Simulation summary

With r2SCAN+U, we obtain for MnCrF5 (space group C2/c, #15) (remark: without LO-TO splitting) an ω_max(Γ) of 625 cm⁻¹.
Calculations on In2TeSe4 (space group I4/m) with r2SCAN+rVV10 (remark: without LO-TO splitting) yield an ω_max(Γ) of 244 cm⁻¹.
Calculations on ScHfTaO6 (space group P42nm) with r²SCAN (remark: without LO-TO splitting) yield an ω_max(Γ) of 836 cm⁻¹.
With r²SCAN, we obtain for orthorhombic BaSi2 (space group Pnma) (remark: without LO-TO splitting) an ω_max(Γ) of 507 cm⁻¹. Measurements on BaSi2 (orthorhombic, Pnma) find a highest zone-centre phonon of 486 cm⁻¹ (film, Raman microscopy).
With r2SCAN+rVV10, we obtain for C10H6CoN6NaO8 (space group P-1, #2) (remark: without LO-TO splitting) an ω_max(Γ) of 3192 cm⁻¹.
Calculations on Mg3TeO6 (space group R3) with r²SCAN (remark: without LO-TO splitting) yield an ω_max(Γ) of 719 cm⁻¹.
Calculations on gallium(III) sulfide (space group Cmc21, #36) with r2SCAN+rVV10 (remark: without LO-TO splitting) yield an ω_max(Γ) of 405 cm⁻¹. Experimentally, Ga2S3 (Cc) has a highest zone-centre phonon of 407 cm⁻¹ (powder, Raman scattering).
With r²SCAN, we obtain for Li2PaWO6 (space group P-1, #2) (remark: without LO-TO splitting) an ω_max(Γ) of 760 cm⁻¹.
Calculations on CoGeRuO6 (space group P-31c, #163) with r2SCAN+U (remark: without LO-TO splitting) yield an ω_max(Γ) of 667 cm⁻¹.
Calculations on Bi5Al3Br12 (space group R-3c) with r2SCAN+rVV10 (remark: without LO-TO splitting) yield an ω_max(Γ) of 417 cm⁻¹.
Calculations on V4Co5Sb5 (space group I-4, #82) with r²SCAN (remark: without LO-TO splitting) yield an ω_max(Γ) of 317 cm⁻¹.
With r2SCAN+U, we obtain for Na3Co(CO3)2Cl (space group Fd-3, #203) (remark: without LO-TO splitting) an ω_max(Γ) of 1541 cm⁻¹.
Calculations on CaAuF4 (space group I4/mcm, #140) with r²SCAN (remark: without LO-TO splitting) yield an ω_max(Γ) of 473 cm⁻¹.
Calculations on YAM (YAM) with r²SCAN (remark: without LO-TO splitting) yield an ω_max(Γ) of 910 cm⁻¹.
Calculations on Ba2SrTeO6 (space group C2/m) with r²SCAN (remark: without LO-TO splitting) yield an ω_max(Γ) of 727 cm⁻¹.
With r²SCAN, we obtain for TiVN2 (space group P4/mmm, #123) (remark: without LO-TO splitting) an ω_max(Γ) of 587 cm⁻¹.